Formula, Space group, Case, Theory, Remark, Result, observed
orthorhombic MnTi2O5, Cmcm, at 300 kelvin, r2SCAN+U, -, phonon thermal conductivity along the a axis 7.4 W/(m K); κph ∥ b 5.8 W/(m K); lattice thermal conductivity along the c axis 6.4 W/(m K), -
tetragonal Ba5Bi3F, I4/mcm, -, r2SCAN+rVV10 and r2SCAN, -, mean LO phonon frequency ωLO 13 meV, -
tetragonal RbLiZn2O3, P4_2/mnm, -, r²SCAN, -, high-frequency dielectric constant ε∞ 3.54; ionic part of the relative permittivity 6.00; optical index n 1.88; birefringence δ 0.013; reflectance in the transparent region below the gap 0.094; electronic polarisability 9.95 Å³ per formula unit, -
orthorhombic monolithium phosphate, Pna2_1, hole transport, HSE06 + spin-orbit coupling, -, 900 K Seebeck coefficient when doped to 1e+18 carriers per cubic centimeter 834 μV K⁻¹; 900 K Seebeck coefficient when doped to 1e+19 carriers per cubic centimeter 636 μV K⁻¹; 900 K Seebeck coefficient when doped to 1e+20 carriers per cubic centimeter 437 μV K⁻¹; 900 K Seebeck coefficient when doped to 1e+21 carriers per cubic centimeter 235 μV K⁻¹, -
Mg2InCr3S8, R-3m, at 300 K, r²SCAN, -, phonon thermal conductivity (κph) 12 W/(m K); κL (isotopically pure) 12 W/(m K); phonon thermal conductivity κph in grains of size 100 nm 5.6 W/(m K); phonon thermal diffusivity Dph 6.4 mm²/s; isochoric heat capacity per unit volume 1.85 MJ/(m³ K); heat-capacity-weighted anharmonic linewidth-to-frequency ratio in percent 0.69, -
rhombohedral Zn3Al2SeS5, R3, -, r²SCAN, -, C15 -0.6 GPa, -
tetragonal AgCuCdSiS4, I-4, -, r2SCAN + spin-orbit coupling, "The undoped crystal's own electrons and holes change the coefficient by 10 μV/K or more up to 10¹⁸ per cm³ at 900 K, and the second set's often at heavier doping and lower temperature too. Those values hang on the gap, and on giving electrons and holes the same relaxation time. r2SCAN usually makes a gap too narrow. HSE06 gives these bands a gap of 2.10 eV", number density of carriers of each sign without doping at 900 K 3.8e+16 cm^-3, -
filled skutterudite BaPt4Ge12, -, -, r²SCAN, -, maximum phonon frequency 228 cm^-1; arithmetic mean of the phonon frequencies 138 cm^-1; Debye characteristic temperature from the first moment of the phonon spectrum 265 K; largest phonon band gap 0 cm^-1; zero-point energy correction 25.7 meV/atom; gravimetric heat capacity at constant volume (298 K) 0.227 kJ/(kg K), "Debye temperature = 247 K (polycrystal, calorimetric, T^3 term of the normal-state heat capacity below 6 K)"
triclinic Ba7Cr(BO3)6, P-1, at 600 kelvin, r2SCAN+U, -, phonon frequency below which 50% of the heat is carried for a grain size of 100 nm 43 cm^-1; phonon frequency below which 90% of the heat is carried for a grain size of 100 nm 162 cm^-1, -
monoclinic Sr8PtSi2O14, C2, -, r²SCAN, without LO-TO splitting, highest-frequency Γ mode without LO–TO splitting 951 cm^-1, -
tetragonal BaGd2PtO5, P4/mbm, at 600 kelvin, r²SCAN, -, phonon frequency below which 50% of the heat is carried for a grain size of 100 nm 76 cm^-1; phonon frequency below which 90% of the heat is carried for a grain size of 100 nm 417 cm^-1, -
PtBe5, F-43m, at 600 K, r²SCAN, -, cubic-to-harmonic force ratio in percent at classical thermal displacements 18; 4ph percentage of the scattering rate of heat-carrying modes 10; percentage contribution of tunneling to thermal conductivity 7, -